DFT results

Experimentally, ZrTe2 (P-3m1) has a formation enthalpy of -294.1 kJ/mol (powder, 298.15 K, fluorine combustion calorimetry). r2SCAN+rVV10 gives CdI2-type ZrTe2 a formation energy of -1.06 eV per atom.
r2SCAN meta-GGA predicts that triclinic PdSrLi3 [P-1, triclinic] has a formation energy of -0.23 eV per atom.
r2SCAN meta-GGA predicts that orthorhombic Sn4Al2Fe3 [Cmcm, orthorhombic] has a formation energy of 0.21 eV per atom.
r2SCAN meta-GGA gives orthorhombic AlNi3Y4 [Pmm2, orthorhombic] a formation energy of -0.36 eV per atom.
r2SCAN+U gives monoclinic V4Sr4O11 [Pm, monoclinic] a formation energy of -2.87 eV per atom.
r2SCAN+rVV10 gives tetragonal Co2K6O5 [P42/mnm, tetragonal] a formation energy of -1.37 eV per atom.
r2SCAN meta-GGA predicts that orthorhombic ZnAsP [I212121, orthorhombic] has a formation energy of -0.17 eV per atom.
As measured, Na2O (Fm-3m) has a formation enthalpy of -415.9 kJ/mol, or -1.437 eV/atom (298 K). r2SCAN meta-GGA predicts that Na2O [Fm-3m] (no spin) has a formation energy of -1.36 eV per atom.